Computed values

According to v2-sregTM, Ca₂LaInSi [I4mm, No. 107] has an average DOS within approximately ±0.2 eV of the Fermi level of 1.002 states/eV per atom.
Experimentally, AgSbS2 (C2/c) at ambient pressure has a volume of 23.17 Å³/atom (diffraction). According to hybrid DFT (HSE06), AgSbS₂ (silver antimony disulfide) [Pnma, No. 62] (P = 3 GPa) has a cell volume per atom of 22.2 A^3/atom.
According to GW (G₀W₀@r²SCAN), C10H6S2 [P-1] has a calculated minimum direct band gap of 4.579 eV.
At the DFT (r2SCAN) level, BeZn3Te3S [R3m] shows a directional harmonic mean hole mass ⟨1/m_h*⟩⁻¹ of 0.339 mₑ.
At the DFT (PBEsol) level, RhCo₂Ni [Pmm2, No. 25] shows a softest optical mode frequency at q = 0 (negative if unstable) of 127.9 1/cm.
As measured, NiWO4 (P2/c) has a volume of 10.65 Å³/atom (diffraction). At the vdW-DF2 level, NiWO4 [P2/c] shows a cell volume per atom of 11.5 A^3/atom.
At the r²SCAN+rVV10 level, KMgBiI₆ [P312, No. 149] ((0001)-plane biaxial strain: +1%) shows a CBM effective mass of 0.91 mₑ.
In the lab, CaLu2O4 (CaFe2O4 type, Pnma) shows a density of 8.09 g/cm³ (single crystal, X-ray diffraction). At the hybrid DFT (HSE06) level, CaLu₂O₄ [Fd-3m, No. 227] shows a ρ of 7.146 g/cc, a mean nearest-neighbour distance of 2.245 angstrom, a lattice parameter a of 9.450 angstrom and an average distance from the Lu site to its 6 nearest neighbors of 2.240 angstrom.
According to MACE-MPA-0 (machine-learned potential), Fe₄PtPdNi₂ [Cmmm, No. 65] (P = 2.5 GPa) has a cell volume per atom of 12.7 A^3/atom.
At the DFT (PBEsol) level, NbSi₄C₅ [R3m, No. 160] shows a cell volume per atom of 11.1 A^3/atom.
At the DFT (r2SCAN) level, Zn₃Mg₃Se₅Te [C2/m, No. 12] shows an average distance from the Mg site to its 6 nearest neighbors of 2.757 angstrom.
According to PET-OMat-S (machine-learned potential), RbNa₅As₂ [Immm, No. 71] has a cell volume per atom of 32.8 A^3/atom.
According to LDA (VWN), FeRhPdMn [I-4m2, No. 119] (P = 6 GPa) has a calculated bandgap energy of 0.00 eV.
At the rev-vdW-DF2 level, Pb2ZnO2Cl2 [C2/m] (on the lattice of Sn2ZnO2Cl2) shows a CBM effective mass of 0.45 mₑ.
According to DFT (PBEsol), Zr₅PtFe₄ [P4/mmm, No. 123] (ferromagnetic configuration) has an average DOS within approximately ±0.4 eV of the Fermi level of 0.760 states/eV per atom, a spin polarization P close to the Fermi level of 14.21 % and a largest local magnetic moment (spin contribution) of 0.905 μ_B.
At the hybrid DFT (HSE06) level, AuBiS [P1, No. 1] (remark: doubtful) shows a directional harmonic mean hole mass ⟨1/m_h*⟩⁻¹ of 0.520 mₑ.
According to DFT (r2SCAN), Pb₂CdSnTe₄ [Cmme, No. 67] has a ρ of 7.381 g/cc, a mean nearest-neighbour distance of 3.139 angstrom, a lattice parameter a of 8.996 angstrom, a lattice parameter b of 12.84 angstrom and a c-axis lattice parameter of 9.009 angstrom.
At the WC level, Rh₇In [Fm-3m, No. 225] shows a calculated bandgap energy of 0.00 eV.
According to DFT (PBEsol), Sr₂CoWO₆ (strontium cobalt tungstate) [Fm-3m, No. 225] ((001)-plane biaxial strain: -0.8%) has a magnetic moment per atom of 0.30 μB/atom.
In the lab, Al (Fm-3m) shows a volume of 16.41 Å³/atom (diffraction). At the DFT-LDA level, dhcp aluminium shows a cell volume per atom of 15.9 A^3/atom.
According to rVV10, TaVS₄ [C2/m, No. 12] has a cell volume per atom of 19.0 A^3/atom.
At the LAK level, Nb2CoAl3 [R-3m] shows a calculated bandgap energy of 0.00 eV.
At the PET-OMat-S (machine-learned potential) level, LaW2SiGeC [P4mm] shows a cell volume per atom of 16.9 A^3/atom.
According to HSE12s, FePdAl2 [P4/mmm] has an average DOS within approximately ±0.2 eV of the Fermi level of 0.194 states/eV per atom, a Fermi-surface average of v_F of 7.628 10⁵ m/s, a shear modulus (VRH average) of 107.6 GPa, an aggregate Young's modulus Y (VRH) of 269.6 GPa, an elastic tensor component C11 of 293.7 GPa and an elastic tensor component C12 of 145.5 GPa.
At the HSEsol level, C₆H₈FNO₂ [P4₁, No. 76] shows a calculated minimum direct band gap of 6.909 eV.
According to DFT-LDA, NiCu [P3m1, No. 156] has an average DOS within approximately ±0.2 eV of the Fermi level of 1.130 states/eV per atom, a Fermi-surface average of v_F of 2.501 10⁵ m/s, a spin polarization P close to the Fermi level of -56.32 % and a largest local magnetic moment (spin contribution) of 0.398 μ_B.
At the mBJ level, BaSiAs₂O₈ [C2/m, No. 12] shows a CBM effective mass of 0.62 mₑ.
According to vdW-DF-C09, Sr₇Bi₃O₂ [I4/mmm, No. 139] has an enthalpy of formation of -1.74 eV per atom.
According to PET-OMat-S (machine-learned potential), Y4Zn3Ga [R-3m] has an enthalpy of formation of -0.44 eV per atom.
According to DFT (PBEsol), Ti₈Ru₃Ag [P4/mmm, No. 123] has an elastic tensor component C33 of 213.8 GPa, an elastic tensor component C44 of 85.33 GPa, a ν (Hill average) of 0.285, a polycrystalline P-wave velocity of 6.080 km/s, a transverse elastic wave velocity in the polycrystal of 3.334 km/s and a θ_D from elastic constants of 445.9 K.
According to DFT (r2SCAN), Sr2ZrHfO6 [C2/m] has an average distance from the Hf site to its 6 nearest neighbors of 2.081 angstrom.
At the LC-ωPBE level, K2NiF4-type Ca2GeO4 [I4/mmm] (+1.5% uniaxial strain along [110]) shows a calculated bandgap energy of 10.57 eV.